Calculated properties

Ni3Ag3Sn2 (P-4m2), biaxially strained by -2% in the (110) plane by PET-OMat-S (machine-learned potential) → volume 15.8 Å³ per atom
NiC3P4 (I-42m) by LDA → volume 11.1 Å³ per atom
NbSbCl (P3m1) by vdW-DF-cx → density of states within about 0.2 eV of the Fermi level 0.548 states/eV per atom, mean Fermi velocity 4.132 10⁵ m/s
TiGeO4 (Pnc2) by GGA-PBE → volume 10.0 Å³ per atom
CoNi3Si8 (Pm-3m), biaxially strained by -0.5% in the (111) plane by PET-OMat-S (machine-learned potential) → energy relative to the unstrained cell 0.422 meV/atom, mean in-plane stress, positive in tension -1.093 GPa
Zn6S3Te2Se (P31m) by GGA-PBE → lowest optical phonon at the zone centre (negative if imaginary) 54.07 cm⁻¹
α-Ti3C2Si by GGA-PBEsol → lattice constant a 3.042 Å, lattice constant c 17.58 Å, density 4.612 g/cm³, mean distance to the nearest neighbour 2.190 Å [experimental value: a = 3.06, c = 17.69 Å, density = 4.51 g/cm³]
MoSn3S8 (R-3m), biaxially strained by -1% in the (0001) plane by GGA-PBE → strain normal to the (0001) plane 0.408 %
InAsO4 (P3_121), biaxially strained by +1.6% in the (0001) plane by LDA → mean electron mass 0.39 electron masses
TaNbCN (P3m1), at 5 GPa by GGA-PBE → volume 10.7 Å³ per atom
Th3Al2 (P4/mbm) by r²SCAN → lowest optical phonon at the zone centre (negative if imaginary) 46.51 cm⁻¹
Ba2BiTaO6 (C2/m), +1% biaxial strain in the (001) plane by GGA-PBEsol → lattice constant a 10.50 Å, lattice constant b 6.069 Å, lattice constant c 6.072 Å, density 8.046 g/cm³, mean distance to the nearest neighbour 2.160 Å, shortest distance from Bi to its first shell of neighbours 2.345 Å
Fe3Pt3Pd2Ni4 (Pmm2) by GGA-PBE → longest distance from Fe to its first shell of neighbours 2.774 Å
Sr2ZnN2 (I4/mmm), +2% biaxial strain in the (100) plane by HSE06@PBE → calculated band gap 1.57 eV
ordered WS1.5Te0.5 (P3m1), ε_[1-100] = -1.2%, uniaxial by PBE+D3(BJ) → hole mass (harmonic mean over directions) 0.797 m_e, energy relative to the unstrained cell 1.949 meV/atom, uniaxial stress, positive in tension -2.700 GPa
Pt5InAs (P4/mmm), on the lattice of Pt5InSi by r²SCAN → density of states within about 0.2 eV of the Fermi level 0.175 states/eV per atom
ordered Zr0.5Ti0.5N (P-6m2), biaxially strained by +0.75% in the (0001) plane by LDA (remark: doubtful) → mean Fermi velocity 4.352 10⁵ m/s
Cu5AuSn2 (Amm2), +1% biaxial strain in the (010) plane by GGA-PBEsol → longest distance from Cu to its first shell of neighbours 3.052 Å
CoCu (P6_3/mmc) by SevenNet-0 (machine-learned potential) (remark: without LO-TO splitting) → top optical phonon 248 cm⁻¹
Pb2SnNb3O9 (P-3m1), ε_[11-20] = +1%, uniaxial by vdW-DF-cx → density of states within about 0.4 eV of the Fermi level 0.349 states/eV per atom
Zr2Si (I4/mcm), biaxially strained by +1.5% in the (001) plane by PET-MAD-S 1.6 (machine-learned potential) → energy relative to the unstrained cell 6.346 meV/atom, mean in-plane stress, positive in tension 3.408 GPa
Ni3S2 (R32), biaxially strained by +2.4% in the (11-20) plane by GGA-PBE → volume 13.9 Å³ per atom [experimental value: unstrained Ni3S2 (R32): volume = 13.60 Å³/atom (diffraction)]
HgSnMgO3 (Pmm2), at 12 GPa by SCAN (remark: doubtful) → density of states within about 0.4 eV of the Fermi level 0.081 states/eV per atom
PtSiCSn (R3m), at 4 GPa by r²SCAN+rVV10 (remark: without LO-TO splitting) → top optical phonon 791 cm⁻¹